Experiment gives GaSe (P-6m2) a band gap of 2.1 eV (layered bulk, photoluminescence). With DFT-HSE06, we obtain for GaSe in P-6m2 a calculated band gap of 1.64 eV.